Comparing methods with experiment: bulk modulus

CrSiTe3 (R-3)
- experiment: 37 GPa
- calculated, r²SCAN+rVV10: 30.7 GPa
- calculated, DFT-r2SCAN: 22 GPa

delafossite CuFeO2 (R-3m)
- experiment: 148 GPa (powder, high-pressure X-ray diffraction)
- experiment: 156 GPa (delafossite, powder, 3rd-order Birch-Murnaghan fit, high-pressure XRD)
- calculated, DFT-r2SCAN: 160 GPa
- calculated, DFT-HSE06: 160 GPa
- calculated, r²SCAN+U: 159 GPa
- calculated, r²SCAN+U+rVV10: 163 GPa

MgAl2O4 (Pnma)
- experiment: 213 GPa (calcium ferrite type, equation-of-state fit, K' fixed to 4)
- calculated, DFT-r2SCAN: 155 GPa

CN (Pnnm)
- experiment: 365 GPa (single crystal, single-crystal XRD on decompression)
- calculated, WC: 346.8 GPa
- calculated, DFT-PBEsol: 355.7 GPa
- calculated, DFT-HSE06: 379.1 GPa
- calculated, MACE-MPA-0 (machine-learned potential): 282.8 GPa
- calculated, DFT-r2SCAN: 360.4 GPa

proustite (Ag3AsS3)
- experiment: 36.8 GPa (proustite, single crystal, 298 K, adiabatic)
- calculated, DFT-HSE06: 26 GPa

albite NaAlSi3O8
- experiment: 60 GPa (Hill average of elastic constants from surface acoustic waves)
- calculated, DFT-r2SCAN: 61.6 GPa

LiNbO3-type FeGaO3 (R3c)
- experiment: 223 GPa (powder, synchrotron X-ray diffraction in a diamond anvil cell)
- calculated, r²SCAN+U+rVV10: 228 GPa
- calculated, r²SCAN+U: 223 GPa
- calculated, DFT-r2SCAN: 223 GPa

VFe (Pm-3m)
- experiment: 176 GPa (ultrasonic pulse-echo)
- calculated, vdW-DF-cx: 246.9 GPa
- calculated, DFT (LDA): 264.2 GPa
- calculated, DFT-PBE: 197 GPa
- calculated, DFT-PBEsol: 235.4 GPa
- calculated, DFT-r2SCAN: 111 GPa

Bi2Ga4O9 (Pbam)
- experiment: 102 GPa (synchrotron powder XRD in diamond anvil cell)
- calculated, PBE0: 101 GPa
- calculated, DFT (LDA): 104 GPa
- calculated, DFT-PBE: 85.5 GPa
- calculated, DFT-PBEsol: 93.7 GPa
- calculated, DFT-HSE06: 100 GPa

NaCl-type PuAs
- experiment: 69 GPa
- calculated, r²SCAN+rVV10: 68.1 GPa
- calculated, DFT (LDA): 90.43 GPa
- calculated, MACE-MPA-0 (machine-learned potential): 71.93 GPa
- calculated, DFT-PBEsol: 85.78 GPa

berlinite (AlPO4) (P3221)
- experiment: 29.3 GPa (berlinite, 298 K, adiabatic, constant electric field)
- calculated, r²SCAN+rVV10: 37 GPa

Nb2CAs MAX phase
- experiment: 224 GPa (295 K, synchrotron X-ray diffraction in a diamond anvil cell to 41 GPa)
- calculated, DFT-r2SCAN: 216 GPa
- calculated, DFT-PBE: 206 GPa
- calculated, DFT-HSE06: 230 GPa
- calculated, DFT-PBEsol: 223 GPa
- calculated, DFT (LDA): 233 GPa

α-Li2IrO3
- experiment: 106 GPa (single crystal, synchrotron single-crystal XRD to 3.8 GPa)
- calculated, DFT-r2SCAN: 134 GPa
- calculated, PBE0: 101 GPa
- calculated, DFT-PBEsol: 128.1 GPa
- calculated, DFT-PBE: 119 GPa
- calculated, B3LYP, Reuss's bound, as under hydrostatic pressure: 115 GPa

cubic HfW2O8
- experiment: 69 GPa (α, 298 K)
- calculated, DFT-PBEsol: 100 GPa
- calculated, r²SCAN+U: 103 GPa
- calculated, r²SCAN+rVV10: 104 GPa
- calculated, DFT-r2SCAN: 103 GPa

Ti2InC MAX phase
- experiment: 148 GPa (211 MAX phase, hexagonal, powder, 300 K, high-pressure synchrotron XRD in DAC)
- calculated, DFT-PBE: 127 GPa
- calculated, DFT-r2SCAN: 138 GPa
- calculated, DFT-HSE06: 144 GPa
- calculated, DFT-PBEsol: 140 GPa
- calculated, PBE0: 145 GPa

1T-TiS2 (P-3m1)
- experiment: 45.9 GPa (by x-ray diffraction under pressure)
- calculated, r²SCAN+rVV10: 42 GPa
- calculated, DFT (LDA): 51.67 GPa
- calculated, rev-vdW-DF2: 41.63 GPa
- calculated, vdW-DF2: 35.98 GPa
- calculated, r²SCAN+D3(BJ): 44.09 GPa